At the PBE+D3(BJ) level, Janus SnSSe (P3m1) shows a theoretical band gap of 0.76 eV. Experiment gives SnSSe (alloy, P-3m1) a band gap of 1.59 eV (nanostructure, diffuse reflectance).

At the GGA-PBEsol level, FeLi4F7 (F-43m) shows a theoretical band gap of 1.68 eV.

According to GGA-PBEsol, InAlO3 (Pm-3m) (at 8 GPa) has a theoretical band gap of 0.00 eV.

At the r²SCAN level, ditin trioxide (Sn2O3) (P21/c) shows a theoretical band gap of 1.54 eV.

At the WC level, Si3C5 (P-43m) shows a theoretical band gap of 1.27 eV.

At the HSE06@PBE level, Ga3Al4P2As5 (Cm) (-3% biaxial strain in the (010) plane, other dimensions held) shows a theoretical band gap of 1.73 eV.

According to GGA-PBEsol, LuIn2Ga (P4/mmm) (+1.6% uniaxial strain along [100], other dimensions held) has a theoretical band gap of 0.00 eV.

At the GW (G0W0@LDA) level, HfSSe (P3m1) (+1.5% biaxial strain in the (0001) plane) shows a theoretical band gap of 1.36 eV.